Sn3Be19Ge20P38 in P2, (111) surface
functional: DFT (r2SCAN)
remark: may be polar
γ_surf: 1.06 J/m²

Ca2LiAsSe in P63/mmc, (11-21) surface
functional: r2SCAN+rVV10
γ_surf: 0.96 J/m²

RaCoAl4 in Pmma
functional: DFT (r2SCAN)
formation energy: -0.27 eV atom⁻¹

Cu2TlO4 in I41/a, (211) surface
functional: r2SCAN+U+rVV10
ionization energy: 6.16 eV

V2NbO6 in P21
functional: DFT (r2SCAN)
modulus of rigidity: 104 GPa
modulus of elasticity: 272 GPa

CoSn-type PbRh, (10-10) surface
functional: RPBE
*CO adsorption energy ΔE from RPBE: -1.83 eV

RbCsF2 in Pnma
functional: DFT (r2SCAN)
atomic volume: 24.4 Å³/atom

MgRb2O2 in Ibam
functional: r2SCAN+rVV10
modulus of rigidity: 14 GPa
modulus of elasticity: 39 GPa

Ti3C2N in Immm, (001) surface, slab: large
functional: the study of adsorption in BEEF-vdW (on RPBE's structures)
BEEF-vdW error estimate for E_ads(H): 0.11 eV

Rh2LaCa2O7 in Cmc21
functional: r2SCAN+rVV10
formation energy: -2.37 eV atom⁻¹

Co2GeAs in Pmn21, (101) surface
functional: DFT (r2SCAN)
r2SCAN-calculated energy of nondissociative adsorption of H2: -0.39 eV

GaCu2Ba2 in Immm
functional: DFT (PBEsol)
atomic volume: 25.9 Å³/atom

V2MgF12 in R-3
functional: r2SCAN+U+rVV10
incompressibility: 24 GPa

LiTl4F5 in I4/m
functional: DFT (r2SCAN)
modulus of rigidity: 12 GPa
modulus of elasticity: 31 GPa

NiCuSi in P63/mmc
functional: DFT (r2SCAN)
modulus of rigidity: 60 GPa
modulus of elasticity: 163 GPa

AlVN2 in P63/mmc
functional: hybrid DFT (HSE06)
theoretical energy band gap: 1.29 eV

WLaB4 in Pbam, (010) surface
functional: DFT (r2SCAN)
workfunction: 3.37 eV

Fe6Mn2N9H in R3m
functional: DFT (r2SCAN)
atomic volume: 10.2 Å³/atom

IrRb8Si45 in P-4m2
functional: DFT (r2SCAN)
atomic volume: 20.7 Å³/atom

NiCr2O4 (nickel chromite) in P43212
functional: r2SCAN+U
remark: the magnetic order is undecided
maximum local magnetic moment: 2.43 μB
saturation magnetisation μ_0M_s: 0.16 T
observed: NiCr2O4 (Fddd): ordered moment = 1.83 μB (for Ni, 2 K, neutron powder diffraction); NiCr2O4 (spinel): saturation moment per atom = 0.0471 μB (4.2 K, at 10 kOe)

BeHg3Se4 in I-42m
functional: hybrid DFT (HSE06)
theoretical minimum direct band gap: 0.80 eV

Hf4Te9 in R-3m
functional: r2SCAN+rVV10
formation energy: -0.84 eV atom⁻¹

HfTl2O3 in Cmcm, (100) surface
functional: r2SCAN+rVV10
γ_surf: 0.46 J/m²

Nb2Al3Gd4TlO16 in P21/c
functional: r2SCAN+rVV10
⟨γ⟩_Wulff: 0.72 J/m²
Wulff area fraction of the main facet family: 71 %
flatness of the minimum-surface-energy crystal shape: 4.3
degree of elongation of the equilibrium particle shape: 1.02
sphericity of the Wulff shape: 0.64
formation energy ΔE_f for a 5 nm crystallite: -3.241 eV atom⁻¹

TaLiO2 in R3m
functional: DFT (r2SCAN)
net magnetic moment μ: 0.00 μB/atom

GaInNa2Te4 in I-42m, (110) surface
functional: r2SCAN+rVV10
γ_surf: 0.28 J/m²

Mg3HgS2Cl4 in C2/m
functional: hybrid DFT (HSE06)
formation energy: -1.58 eV atom⁻¹

Nb2Lu2YbCa3O12 in P1
functional: DFT (r2SCAN)
ε_elec from r2SCAN: 6.67

Mn4GeP in Pnma, (011) surface
functional: DFT (r2SCAN)
workfunction: 3.94 eV

Mo3MgSe4 in P1, Vac_Se×
functional: DFT (r2SCAN)
ΔM_tot per vacancy: 0.00 μB

AuHf2P3O12 in C2
functional: DFT (r2SCAN)
net magnetic moment μ: 0.00 μB/atom

AcI3 (actinium triiodide) in P-31m, spin polarisation off
functional: r2SCAN+rVV10
atomic volume: 51.0 Å³/atom